Q: What does DFT-PBEsol give for the (001) surface of Nb-Au compound NbAu2 in Cmcm (9.6 Å film) (remark: doubtful: the cells may differ in a second way, such as a distortion that only some of them made, so their differences needn't come from the stated change)?
A: The work function is 4.95 eV.

Task: estimate the DFT-PBEsol result for the Ni-Ag-Cu-Al compound Ni2AgCuAl6 in P3m1.
Answer: cell volume per atom 14.7 Å3/atom

Task: estimate the r²SCAN+rVV10 result for the (010) surface of Mn2TiSe4 (manganese titanium selenide) in Cm (8.7 Å film) (remark: doubtful: it includes the strain energy of another functional's geometry).
Answer: surface energy γ 0.62 J m-2

Task: estimate the r²SCAN+rVV10 result for Pt on the Bi site (Pt_Bi) in Ba2BiTaO6 (barium bismuth tantalum oxide) in R-3 (1 in 4).
Answer: theoretical widest band gap in the vicinity of the Fermi level 0.865 eV and theoretical HOMO-LUMO gap 0.000 eV
When Ba2BiTaO6 (R-3) is measured, the band gap is 3.2 eV (film, 40 nm, optical absorption).

Task: estimate the HSE12s result for Co substituting for Pd in MnFe3PdNi in Pm (1 in 6).
Answer: DOS within ~0.4 eV of E_F 0.274 states/eV per atom and spin polarisation in the vicinity of the Fermi level -25.18 %

Q: What does DFT (LDA) give for a 2D slab of Bi3SbS2Te4 in Pm (1 layer) (remark: doubtful: it includes the strain energy of another functional's geometry)?
A: The E_form is -0.18 eV/atom.

Task: estimate the PBEsol+DMFT result for Sr3CoPtO6 in R-3c.
Answer: maximum dynamically screened moment of a d shell in the paramagnetic state 2.895 μB and max. d-shell μ_inst 2.916 μB

Q: What does DFT-r2SCAN give for a neutral La vacancy (next to 3 As, 1 S and 2 Te) in La4As2TeS in Imma (32-atom cell)?
A: The average nearest-neighbor outward relaxation at the defect site is 0.023 Å and the largest displacement magnitude among host-lattice atoms is 0.166 Å.

Q: What does SevenNet-0 (machine-learned potential) give for F on the O site (F_O) (site 5 of 5) in NaTePO5 in P-1 (1 in 20)?
A: The substitution energy E_sub is -0.56 eV.

Q: What does SCAN give for the (11-20) surface of Cd2HgS3 in P3m1 (6.2 Å film)?
A: The E_vac − E_CBM is 4.32 eV.

Q: What does GAM give for Re substituting for W in HfWSi in Pnma (1 in 8) (remark: doubtful: it includes the strain energy of another functional's geometry)?
A: The substitution energy E_sub is -0.02 eV.

Q: What does DFT-r2SCAN give for neutral Ti on the Zr site (Ti_Zr) (next to 1 Ge and 4 Si) in Zr2Ti2GeSi in P4mm (24-atom cell)?
A: The average nearest-neighbor outward relaxation at the defect site is -0.042 Å and the largest displacement magnitude among host-lattice atoms is 0.045 Å.

Task: estimate the DFT (LDA) result for BiIn3S6 in P21/m.
Answer: m_e* 0.41 m_e

Q: What does r²SCAN+SOC give for Mg3S2Se (100) in Immm (9.3 Å film)?
A: The E_vac − E_CBM is 3.31 eV.

Task: estimate the DFT-r2SCAN result for a neutral Ge-site vacancy (V_Ge) (next to 4 Sn) in Sn2SiGe3 in I-4m2 (30-atom cell).
Answer: DOS within ~0.4 eV of E_F 0.141 states/eV per atom

Q: What does rSCAN give for N on the O site (N_O) in cubic cadmium peroxide (1 in 16)?
A: The total spin moment m_s of the cell is 1 μB and the highest spin moment of any atom is 0.395 μB.

Task: estimate the SG4 result for the (001) surface of Li2CuSn2 in I41/amd (9.6 Å film) (remark: doubtful: it includes the strain energy of another functional's geometry).
Answer: surface energy γ 1.02 J m-2

Q: What does PBEsol+DMFT give for the Mn-Ni-Zn-Cd compound MnNiZn3Cd3 in Amm2?
A: The maximum dynamically screened moment of a d shell in the paramagnetic state is 3.061 μB and the max. d-shell μ_inst is 3.252 μB.

Task: estimate the DFT (LDA) result for the (100) surface of Mg4AgCu in I422 (6.5 Å film) (remark: doubtful).
Answer: DOS within ~0.2 eV of E_F 0.429 states/eV per atom

Task: estimate the MS1 result for Zr on the Y site (Zr_Y) in Y-Au-Ga-Al compound Y2Au3Ga4Al in C222 (1 in 6) (remark: doubtful: it includes the strain energy of another functional's geometry).
Answer: substitution energy E_sub 1.32 eV

Q: What does DFT-PBEsol give for Ag4Cd2SnPbTe8 in Amm2?
A: The energy of mixing ΔE_mix (reference states: Ag2CdSnTe4 and Ag2CdPbTe4, both in space group I-42m) is 1.165 meV atom⁻¹.

Task: estimate the optB88-vdW result for the (001) surface of Ta-Pd compound TaPd2 in I4/mmm (8.4 Å film).
Answer: work function 5.17 eV

Q: What does HSEsol give for Pt on the Ni site (Pt_Ni) in Mo-Ni compound MoNi2 in P6/mmm (1 in 24)?
A: The DOS within ~0.4 eV of E_F is 0.623 states/eV per atom.

Q: What does r²SCAN+D3(BJ) give for Zr2O2TeS in Cm?
A: The cell volume per atom is 18.2 Å3/atom.